Simulation summary

When Ba1 Mg2 Sb2 (P-3m1) (fixed BaMg<sub>2</sub>Bi<sub>2</sub> cell) is calculated with WC+SOC, the calculated smallest direct gap is 1.187 eV.
When zinc-blende CdS (F-43m) (at 4 GPa) is calculated with HSE06, the calculated smallest direct gap is 2.012 eV. Measurements on CdS (cubic, F-43m) at ambient pressure find a band gap of 2.5 eV (298 K).
When B3 beryllium telluride is calculated with GW (G0W0 from PBEsol), the calculated smallest direct gap is 4.582 eV. Experimentally, BeTe (F-43m) has a smallest direct gap of 4.1 eV (zinc blende, 300 K, optical reflection).
We ran PBEsol on ordered Cd<sub>0.5</sub>Zn<sub>0.5</sub>Te (P3m1) and found that its calculated smallest direct gap is 0.699 eV.
We ran HSE06 on half-Heusler YNiBi (F-43m) and found that its calculated smallest direct gap is 1.448 eV.
When BeHgS2 (R3m) (+2.4% uniaxial strain along [0001]) is calculated with HSE06@PBE, the calculated smallest direct gap is 1.617 eV.
When 3R-copper scandium oxide is calculated with HSE03, the calculated smallest direct gap is 3.417 eV. Experiment gives it an optical gap of 3.88 eV (3-layer polytype, powder, UV-vis absorption spectra).
We ran GW (G0W0 from PBE) on rock-salt potassium chloride and found that its calculated smallest direct gap is 8.054 eV. In experiments on it, the band gap is 8.4 eV (direct).